With DFT-PBEsol, we obtain for InAlO₃ in R3c, No. 161 a static permittivity of 13.4.
Calculations on magnesium silicon nitride in R-3m, No. 166 with DFT-PBEsol yield a static permittivity of 15.7. Experimentally, MgSiN2 (Pna21) has a static permittivity of 10 (powder).
Calculations on Ca2Cl3Br in P-6m2 with DFT-PBE yield a static permittivity of 8.0.
With DFT-PBEsol, we obtain for Sn₂GeSiO₈ in Cmmm, No. 65 (-1% biaxial strain in the (010) plane) a static permittivity of 13.1.
Calculations on MgZnO2 in Pm with DFT-PBEsol yield a static permittivity of 7.6.
Calculations on calcite-type indium borate in R-3c, No. 167 with DFT-PBEsol yield a static permittivity of 10.1.
Calculations on cubic perovskite rubidium zinc fluoride (+1.5% biaxial strain in the (111) plane) with r2SCAN+D3(BJ) yield a static permittivity of 7.7.
With DFT-PBEsol, we obtain for InAlN2 in P3m1 (+1% uniaxial strain along [0001], other dimensions held) (remark: doubtful) a static permittivity of 11.2.
Calculations on LuAP in R3c, No. 161 (+1.6% biaxial strain in the (0001) plane) with DFT-PBEsol yield a static permittivity of 23.8. Measurements on LuAlO3 (orthorhombic, Pnma) find a static permittivity of 12 (film, accumulation capacitance).
With DFT-PBE, we obtain for wurtzite MgO in P63mc a static permittivity of 6.2. Experimentally, MgO (phase not stated) has a static permittivity of 9.65 (298 K, 10 kHz to 1 MHz).
With DFT-PBE, we obtain for cubic gallium nitride (+0.75% uniaxial strain along [111]) a static permittivity of 11.1. In the lab, unstrained GaN (zincblende, F-43m) shows a static permittivity of 9.3.
Calculations on GaInN₂ in R-3m, No. 166 with DFT-PBEsol (remark: doubtful) yield a static permittivity of 49.0.
With DFT-PBE, we obtain for AlP in F-43m (on the lattice of AlAs) a static permittivity of 11.5. In the lab, unstrained AlP (zincblende, F-43m) shows a static permittivity of 9.8.
Calculations on layered α-lithium aluminum oxide (-0.75% biaxial strain in the (0001) plane) with DFT-PBEsol yield a static permittivity of 10.8.
With PBE+D3(BJ), we obtain for portlandite (CaH₂O₂) a static permittivity of 9.9.
Calculations on ZnMg₃S₃Se in Pmm2, No. 25 (-2% biaxial strain in the (001) plane) with DFT-PBEsol yield a static permittivity of 7.4.
With DFT-PBEsol, we obtain for TiZrBa₂O₆ in Fm-3m, No. 225 a static permittivity of 106.0.
With DFT-PBE, we obtain for Y3GaN4 in P3m1 (at 4 GPa) (remark: doubtful) a static permittivity of 15.1.
With DFT-PBEsol, we obtain for AlGaPAs in Pmm2, No. 25 (+1% biaxial strain in the (001) plane) a static permittivity of 12.8.
Calculations on CdK₂Se₂O₆ in R-3m, No. 166 (-0.5% biaxial strain in the (0001) plane) with DFT-PBE yield a static permittivity of 10.4.
With DFT-PBE, we obtain for Ga₂PAs in P-4m2, No. 115 (+0.75% shear strain between [110] and [001]) (remark: doubtful) a static permittivity of 15.1.
With DFT-PBEsol, we obtain for ZnMgRb₂F₆ in P4/mmm, No. 123 a static permittivity of 7.0.
Calculations on Zn₂CdMgS₄ in P3m1, No. 156 with DFT-PBEsol yield a static permittivity of 8.6.
With DFT-PBE, we obtain for Al₂PAs in P-4m2, No. 115 (+2.4% biaxial strain in the (001) plane) (remark: doubtful) a static permittivity of 11.3.